{"compound": "tetragonal Ba₂Zr₂S₅", "space_group": "P4/mmm", "method": "SCAN", "DOS within ~0.2 eV of E_F [states/eV per atom]": 0.406}
{"compound": "tetragonal VMn₂Si", "space_group": "P4/mmm", "system": "+1.5% (001) biaxial strain", "method": "vdW-DF2", "DOS within ~0.2 eV of E_F [states/eV per atom]": 0.766, "⟨v_F⟩ [10⁵ m/s]": 2.251, "spin polarization ratio near the Fermi energy [%]": -72.52, "maximum local spin moment [Bohr magnetons]": 0.626, "magneto-crystalline anisotropy energy per atom (positive values indicate an easy axis) [meV atom⁻¹]": -0.005, "K_MCA (> 0 for an easy axis) [MJ/m³]": -0.067}
{"compound": "orthorhombic AgNiAl₂", "space_group": "Pmma", "method": "r²SCAN+rVV10", "DOS within ~0.2 eV of E_F [states/eV per atom]": 0.298}
{"compound": "tetragonal Ta₅VCr₂", "space_group": "I4/mmm", "system": "+4.5% (110) biaxial strain", "method": "r²SCAN+rVV10+SOC", "DOS within ~0.2 eV of E_F [states/eV per atom]": 1.156}
{"compound": "rhombohedral Ir₂CuAl₄", "space_group": "R3̄m", "system": "+1.5% (0001) biaxial strain", "method": "r2SCAN", "DOS within ~0.2 eV of E_F [states/eV per atom]": 0.218, "E(ε) − E(0) [meV atom⁻¹]": 7.364, "direction-averaged in-plane stress σ_ip (positive for tension) [GPa]": 5.381}
{"compound": "VRh8", "space_group": "I4/mmm", "method": "PBEsol", "DOS within ~0.2 eV of E_F [states/eV per atom]": 1.086, "shear modulus (VRH average) [GPa]": 166.8, "polycrystalline Young's modulus (Hill) [GPa]": 419.8, "elastic modulus C11 [GPa]": 532.1, "elastic modulus C12 [GPa]": 119.8, "elastic modulus C13 [GPa]": 214.3}
{"compound": "monoclinic Sn₂GeCuSe₄", "space_group": "Pm", "method": "r2SCAN", "DOS within ~0.2 eV of E_F [states/eV per atom]": 0.431}
{"compound": "B19 VPt", "space_group": "Pmma", "system": "pressurized to 5 GPa", "method": "r2SCAN", "DOS within ~0.2 eV of E_F [states/eV per atom]": 0.941, "⟨v_F⟩ [10⁵ m/s]": 3.331}
{"compound": "orthorhombic SrPdNiSi₅", "space_group": "Imm2", "system": "fixed SrPdNiGa₅ cell", "method": "AM05", "DOS within ~0.2 eV of E_F [states/eV per atom]": 0.363}
{"compound": "tetragonal Ir₂PbB₂", "space_group": "I4/mmm", "system": "fixed Ir₂GaB₂ cell", "method": "OFR2", "DOS within ~0.2 eV of E_F [states/eV per atom]": 0.364}
{"compound": "monoclinic Y₂Re₂CSi₂", "space_group": "C2/m", "system": "pressurized to 3 GPa", "method": "r2SCAN", "DOS within ~0.2 eV of E_F [states/eV per atom]": 0.515}
{"compound": "orthorhombic VFe₂Pd₆", "space_group": "Fmmm", "method": "r2SCAN", "remark": "doubtful", "DOS within ~0.2 eV of E_F [states/eV per atom]": 0.647, "spin polarization ratio near the Fermi energy [%]": -50.70, "maximum local spin moment [Bohr magnetons]": 3.385}
{"compound": "hexagonal Hf₆RhPb₂", "space_group": "P6̄2m", "system": "+2% [0001] uniaxial strain", "method": "r2SCAN", "DOS within ~0.2 eV of E_F [states/eV per atom]": 0.758, "uniaxial stress (tension positive) [GPa]": 1.615}
{"compound": "tetragonal Co₃Pd₂", "space_group": "P4/mmm", "system": "fixed Co₃Ni₂ cell", "method": "HSE06", "DOS within ~0.2 eV of E_F [states/eV per atom]": 0.353, "spin polarization ratio near the Fermi energy [%]": -38.24, "maximum local spin moment [Bohr magnetons]": 2.214}
{"compound": "orthorhombic Ba₂InP₂", "space_group": "Cmc2₁", "system": "+1.5% (001) biaxial strain", "method": "LDA", "remark": "doubtful", "DOS within ~0.2 eV of E_F [states/eV per atom]": 0.318}
{"compound": "hexagonal ZnNi₅", "space_group": "P6̄2m", "method": "MS-PBEl", "DOS within ~0.2 eV of E_F [states/eV per atom]": 1.087, "spin polarization ratio near the Fermi energy [%]": -63.24, "maximum local spin moment [Bohr magnetons]": 0.571}
{"compound": "tetragonal BaPbTa₂S₆", "space_group": "P4/mmm", "method": "PBEsol", "remark": "doubtful", "DOS within ~0.2 eV of E_F [states/eV per atom]": 0.303}
{"compound": "monoclinic NiIr₂Se₄", "space_group": "C2/m", "system": "-0.8% [001] uniaxial strain", "method": "PBEsol", "DOS within ~0.2 eV of E_F [states/eV per atom]": 0.700, "E(ε) − E(0) [meV atom⁻¹]": 0.312, "uniaxial stress (tension positive) [GPa]": -0.739}
{"compound": "rhombohedral Ir₃Co₄", "space_group": "R3m", "method": "PBEsol", "DOS within ~0.2 eV of E_F [states/eV per atom]": 1.181, "spin polarization ratio near the Fermi energy [%]": -27.59, "shear modulus (VRH average) [GPa]": 163.2, "polycrystalline Young's modulus (Hill) [GPa]": 411.4, "elastic modulus C11 [GPa]": 572.6, "elastic modulus C12 [GPa]": 185.2}
{"compound": "Cd3In2Al", "space_group": "Cmmm", "system": "-3.6% biaxial strain in the (001) plane", "method": "r2SCAN", "DOS within ~0.2 eV of E_F [states/eV per atom]": 0.344, "direction-averaged in-plane stress σ_ip (positive for tension) [GPa]": -2.719}
{"compound": "B20 MnGe", "system": "+2% (111) biaxial strain", "measured": "MnGe (P213): ordered moment = 1.81 μB (for Mn, in a model of a helix of constant moment, at 1.8 K, by neutron diffraction, on a powder)", "method": "LDA", "DOS within ~0.2 eV of E_F [states/eV per atom]": 0.438, "spin polarization ratio near the Fermi energy [%]": -28.80, "maximum local spin moment [Bohr magnetons]": 2.306}
{"compound": "cubic CoCu₃", "space_group": "Pm3̄m", "method": "r²SCAN+rVV10", "DOS within ~0.2 eV of E_F [states/eV per atom]": 0.423, "⟨v_F⟩ [10⁵ m/s]": 5.159, "spin polarization ratio near the Fermi energy [%]": -40.85, "maximum local spin moment [Bohr magnetons]": 1.786}
{"compound": "tetragonal Au₃AgIn₃Sb₂", "space_group": "I4̄m2", "system": "-3% biaxial strain in (110), no Poisson relaxation", "method": "r2SCAN", "DOS within ~0.2 eV of E_F [states/eV per atom]": 0.254, "E(ε) − E(0) [meV atom⁻¹]": 23.71, "direction-averaged in-plane stress σ_ip (positive for tension) [GPa]": -5.745}
{"compound": "tetragonal Ca₅Pb₄Al", "space_group": "P4/mmm", "method": "M06-SX", "DOS within ~0.2 eV of E_F [states/eV per atom]": 0.264}